First-principles data

According to HSE06@PBE, Cs2LiIrC6N6 (Fm-3m, cubic) ((001) in-plane biaxial strain of +2.4%) has a calculated lowest direct bandgap of 6.965 eV.
At the HSE06@PBE level, HfZrO4 (P21/m, monoclinic) shows a calculated lowest direct bandgap of 6.311 eV.
According to r2SCAN+D4, CsRbBi2F8 (P2/m, monoclinic) ((010) in-plane biaxial strain of +0.5%) has a calculated lowest direct bandgap of 5.172 eV.
According to hybrid DFT (HSE06), AlInO3 (P63/mmc, hexagonal) has a calculated lowest direct bandgap of 4.089 eV.
At the DFT (PBE) level, Pb3ZrTi2O9 (Cmm2, orthorhombic) shows a calculated lowest direct bandgap of 2.919 eV.
At the WC level, Ge3SSeTe (P3m1, trigonal) shows a calculated lowest direct bandgap of 0.630 eV.
When GaAlO3 (alloy, R-3c) is measured, the band gap is 6.45 eV (film, XPS energy-loss onset). According to HSE06@PBE, monoclinic GaAlO3 ((010) in-plane biaxial strain of +2.4%) has a calculated lowest direct bandgap of 4.774 eV.
According to HSE06@PBE, Ge2SbAsTe5 (P3m1, trigonal) (under biaxial strain of +1.5% in the (0001) plane, other dimensions fixed) has a calculated lowest direct bandgap of 0.599 eV.
At the rVV10+U level, Mn2OSe (P-4m2) (-2% biaxial strain in the (001) plane) shows a calculated lowest direct bandgap of 1.084 eV.
At the DFT (LDA) level, CdI2-type MgI2 (under biaxial strain of +2.4% in the (0001) plane, other dimensions fixed) shows a calculated lowest direct bandgap of 3.196 eV.
In the lab, Bi2S3 (Pnma) shows a smallest direct gap of 1.7 eV (electrodeposited film). According to hybrid DFT (HSE06), bismuthinite (Bi2S3) (Pnma) (-1.2% biaxial strain in the (001) plane) has a calculated lowest direct bandgap of 2.067 eV.
According to DFT (PBE), CdZn5O6 (Cm, monoclinic) (-1% uniaxial deformation along [100]) has a calculated lowest direct bandgap of 0.446 eV.
Experimentally, unstrained SiO2 (P42/mnm) has an optical gap of 8.75 eV (single crystal, 290 K, optical absorption threshold). According to HSE06@PBE, α-cristobalite SiO2 (uniaxial ε_[110] = +2%, ε_⊥ = 0) has a calculated lowest direct bandgap of 7.352 eV.
At the HSE06@PBE level, LuGaYN3 (Imm2, orthorhombic) (P = 12 GPa) shows a calculated lowest direct bandgap of 2.937 eV.
At the HSEsol level, Al4P2AsSb (Pm, monoclinic) shows a calculated lowest direct bandgap of 1.285 eV.
At the SCAN level, defect chalcopyrite ZnGa2S4 ((001) in-plane biaxial strain of -1%) shows a calculated lowest direct bandgap of 2.883 eV.
At the DFT (PBE) level, Sc3InN4 (R-3m) (-3% biaxial strain in the (0001) plane) shows a calculated lowest direct bandgap of 1.403 eV.
At the LAK level, MgPb2S3 (Pmn21, orthorhombic) shows a calculated lowest direct bandgap of 1.589 eV.
At the GW (G0W0 from PBE) level, Be2SbI (P3m1, trigonal) shows a calculated lowest direct bandgap of 1.165 eV.
According to PBE0, SnSi4C5 (I-4m2, tetragonal) ((001) in-plane biaxial strain of -0.75%) has a calculated lowest direct bandgap of 2.867 eV.
According to optB88-vdW, BaPbHfZrO6 (Pmmm, orthorhombic) has a calculated lowest direct bandgap of 3.605 eV.
When LiI (Fm-3m) at ambient pressure is measured, the band gap is 6.4 eV. At the r2SCAN+D3(BJ) level, rock-salt LiI (P = 3 GPa) shows a calculated lowest direct bandgap of 5.669 eV.
According to PW91, CsAuSe (Cmcm, orthorhombic) (uniaxial ε_[100] = +3.6%, ε_⊥ = 0) has a calculated lowest direct bandgap of 1.849 eV.
At the PBE+D3 level, a sheet of TeI shows a calculated lowest direct bandgap of 0.736 eV.